Calculated properties

Q: What does PET-MAD-S 1.6 (machine-learned potential) give for NaBaLaBr6 (P3) (+1% biaxial strain in the (0001) plane)?
A: The V/N is 31.0 Å³/atom.

Q: What does PET-OMAD-S+D3(BJ) (machine-learned potential) give for Mg$_{2}$BeTe$_{3}$ (Cmc2$_{1}$, no. 36)?
A: The V/N is 28.0 Å³/atom.

Measurements on Al2O3 (C2/m) find a volume of 9.37 Å³/atom (diffraction).
Q: What does DFT-HSE06 give for theta-alumina (C2/m, no. 12)?
A: The V/N is 9.4 Å³/atom.

Task: estimate the DFT-HSE06 result for PdTlCsSe$_{2}$ (Imm2, no. 44).
Answer: V/N 31.4 Å³/atom